Simulation summary

At the HSE06 level, a Sb_I^{0} center in Ba2SbI (P3m1) (simulation box of 36 atoms) shows a computed max. energy gap near EF of 1.486 eV, a computed ε(lowest unoccupied) − ε(highest occupied) of 0.544 eV, a net μ_spin per cell of 2 μ_B and a maximum atom-resolved spin moment of 0.567 μ_B. According to PBEsol, a Na_Cs center in ordered Cs0.25Rb0.75H (Pm-3m) (substitution level 1/4) has a computed max. energy gap near EF of 2.434 eV and a computed ε(lowest unoccupied) − ε(highest occupied) of 2.434 eV. According to HSE06, a V_O^{0} center in caesium iodate (R3m) (simulation box of 35 atoms) has a computed max. energy gap near EF of 3.076 eV and a computed ε(lowest unoccupied) − ε(highest occupied) of 3.076 eV. Experiment gives undoped CsIO3 (R3m) a band gap of 4.2 eV (powder). According to HSE06, the rubidium cadmium scandium nitride RbCdScN2 (Pmm2) has a computed max. energy gap near EF of 1.172 eV and a computed ε(lowest unoccupied) − ε(highest occupied) of 1.172 eV.